DFT results

At the DFT-PBEsol level, lithium aluminum oxide [P6$_3$/mmc] (at 12 GPa) shows an atomic volume of 9.1 Å^3/atom. In experiments on LiAlO2 (P41212) at ambient pressure, the volume is 10.43 Å³/atom (345 K, diffraction). At the PBE0 level, PtHgF6 [R-3] (on the lattice of NiHgF6) shows a computed direct band gap of 4.709 eV. According to revPBE0, C$_3$H$_5$N$_3$O$_8$ [Cmc2$_1$] (-1.5% biaxial strain in the (001) plane) has a computed electronic band gap of 6.40 eV. According to DFT-PBEsol, Ti3PbO [Pm-3m] has an atomic volume of 14.7 Å^3/atom. At the DFT-r2SCAN level, Li$_2$MgSiS$_4$ [I$\bar{4}$] (+2% biaxial strain in the (001) plane) shows an E$_{strained}$ − E$_{unstrained}$ of 1.975 meV per atom and a mean in-plane stress (negative in compression) of 0.781 GPa. According to r2SCAN+D3(BJ), C4H10Br2AuN10 [P-1] has an atomic volume of 11.5 Å^3/atom. At the r2SCAN+D3(BJ) level, InGaTeS [Pm] (Pm order with 0% unlike pairs) shows an E$_{rel}$ (reference: Pm ordering, 100% unlike pairs) of 9.924 meV per atom. At the PBEsol0 level, Mg$_4$La$_4$N$_4$SO$_3$ [Cm] (+4.5% biaxial strain in the (001) plane) shows a computed electronic band gap of 2.24 eV. At the HSEsol level, the zirconium aluminum sulfide Zr$_3$AlS [Cmcm] shows an atomic volume of 19.5 Å^3/atom. According to DFT-r2SCAN, intermetallic NbTiIr$_6$ [P$\bar{6}$m2] has an atomic volume of 14.6 Å^3/atom. According to DFT-HSE06, AlSiO$_3$ [P$\bar{3}$1m] (-2% uniaxial strain along [1-100]) has an a-axis lattice constant of 4.643 angstrom, a c-axis lattice parameter of 5.615 angstrom, a mass density of 3.225 g cm⁻³, a mean nearest-neighbor separation of 1.697 angstrom, a shortest Si–neighbor distance in the first coordination shell of 1.652 angstrom and a maximum distance from Si to its first-shell neighbors of 1.658 angstrom. According to G0W0+BSE, SNF [P$\bar{4}$2$_1$c] (at 3 GPa) has a lowest direct exciton binding energy of 1.270 eV, an excitation energy of the lowest-lying bright excitonic state of 4.689 eV, a reflectance R at λ = 589 nm of 10.03 % and a refractive index at 589 nm of 1.927. At the DFT-r2SCAN level, intermetallic Pt$_2$Ag [I4/mmm] shows a mean density of states in a window of roughly ±0.4 eV centred on E$_F$ of 0.996 states/eV per atom. According to DFT-HSE06, Ti$_2$GeAs$_3$ [P$\bar{4}$m2] has a mean density of states in a window of roughly ±0.2 eV centred on E$_F$ of 0.258 states/eV per atom. According to DFT-HSE06, the strontium tin niobium oxide SrSnNb$_2$O$_6$ [R3m] (at 4 GPa) has a computed electronic band gap of 0.00 eV. At the DFT-PBEsol level, ordered PbS$_{0.5}$Se$_{0.25}$Te$_{0.25}$ [R3m] (R3m order with 20% unlike pairs) shows an E$_{rel}$ (reference: R$\bar{3}$m ordering, 40% unlike pairs) of 0.147 meV per atom. At the DFT-PBEsol level, intermetallic MoPd$_8$ [I4/mmm] (+1.5% biaxial strain in the (001) plane, other dimensions held) (remark: doubtful: the average over energy may be far from the value at the Fermi level itself, and can even change the other way) shows a mean density of states in a window of roughly ±0.2 eV centred on E$_F$ of 0.903 states/eV per atom. According to B1WC, CsCuBr$_2$I [I4/mmm] (on the lattice of CsAgBr2I) has a computed electronic band gap of 0.88 eV. At the DFT-r2SCAN level, ordered GaP$_{0.25}$As$_{0.25}$Sb$_{0.5}$ [I$\bar{4}$2m] shows an effective mass of electrons of 0.05 m0. According to DFT-PBEsol, ZnCd$_2$S$_2$Se [I4mm] has a mean density of states in a window of roughly ±0.2 eV centred on E$_F$ of 0.174 states/eV per atom. According to DFT-r2SCAN, SnHg$_2$STe$_2$ [P3m1] has a formation energy per atom of -0.19 eV atom⁻¹. At the DFT-HSE06 level, intermetallic Ir$_2$PtCu [P4/mmm] shows a bulk modulus K of 274 GPa. According to DFT (LDA), tetradymite-type Bi$_2$Se$_2$Te (+3.6% uniaxial strain along [0001], other dimensions held) has an onset of the high-absorption region (α ≥ 10/μm) of 1.247 eV, a reflectance R at λ = 589 nm of 60.09 %, a refractive index at 589 nm of 5.383, an Im(ñ) at 589 nm of 3.635, a refractive index at 193 nm of 1.004 and an Im(ñ) at 193 nm of 1.159. At the mTASK level, HT-TiPtGe [Pnma] shows a computed electronic band gap of 0.00 eV. According to DFT-HSE06, the yttrium palladium antimonide YPd$_6$Sb [P4/mmm] has a computed electronic band gap of 0.00 eV. At the WC level, the sodium lead manganese hydride NaPbMnH$_6$ [F$\bar{4}$3m] (remark: without LO-TO splitting) shows a highest-frequency Γ mode without LO–TO splitting of 1660 1/cm. According to DFT (LDA), the strontium copper chromium sulfide SrCuCrS$_3$ [P2$_1$/m] (spins parallel) has a magnetic moment of 0.50 μ_B/atom. At the MACE-MPA-0+D3(BJ) (machine-learned potential) level, the cesium sodium zinc sulfide CsNaZnS$_2$ [C2/c] (-3% uniaxial strain along [100]) shows an atomic volume of 25.7 Å^3/atom. According to PET-MAD-S 1.6 (machine-learned potential), the tin mercury zinc telluride SnHg$_2$ZnTe$_4$ [R3m] has a formation energy per atom of -0.17 eV atom⁻¹. At the DFT-HSE06 level, the tin tantalum molybdenum sulfide SnTaMoS$_6$ [P3m1] shows a mean density of states in a window of roughly ±0.2 eV centred on E$_F$ of 0.214 states/eV per atom. At the DFT-HSE06 level, ordered Tl$_2$Cd$_{0.5}$Hg$_{0.5}$SiS$_4$ [P$\bar{4}$2m] (remark: doubtful) shows an Im(ñ) at 589 nm of 0.009. At the DFT (LDA) level, the tantalum nickel silicide TaNi$_3$Si$_5$ [Imm2] shows a mean density of states in a window of roughly ±0.2 eV centred on E$_F$ of 0.468 states/eV per atom.